DFT results

Hg3AsS4Cl [P63mc] | r2SCAN+D4 | mean atomic volume: 24 Å^3/atom
SnGeS3 [P2_1/c, No. 14] | OFR2 | calculated band gap: 1.5 eV; vs observed: band gap 2.23 eV
kieserite-type FeSO4·H2O | LAK, Reuss's bound, as under hydrostatic pressure | bulk modulus B: 50 GPa; vs observed: bulk modulus 45.2 GPa (high-pressure XRD)
vacancy-ordered double perovskite rubidium hexabromostannate(IV) | DFT-r2SCAN | E_coh: 2.80 eV/atom
grossite (monocalcium dialuminate) | vdW-DF-cx | lattice parameter a: 12.872 Å | b-axis length: 8.914 Å | lattice parameter c: 5.457 Å | lattice angle β: 106.37 deg; vs observed: a = 12.894, b = 8.89, c = 5.449 Å (powder, X-ray diffraction, on the paper's own axes)
tetragonal strontium molybdate(VI) | HSE06+D3 | mean atomic volume: 14 Å^3/atom; vs observed: volume 14.71 Å³/atom (diffraction)
LiTi2O4 spinel | r2SCAN+D4 | mean atomic volume: 10 Å^3/atom; vs observed: volume 10.55 Å³/atom (diffraction)
CsCdAuS2 [Cmme, No. 67] | vdW-DF2 | lattice parameter a: 6.978 Å | b-axis length: 14.168 Å | lattice parameter c: 6.432 Å; vs observed: a = 6.583, b = 14.055, c = 6.037 Å (diffraction, on the paper's own axes)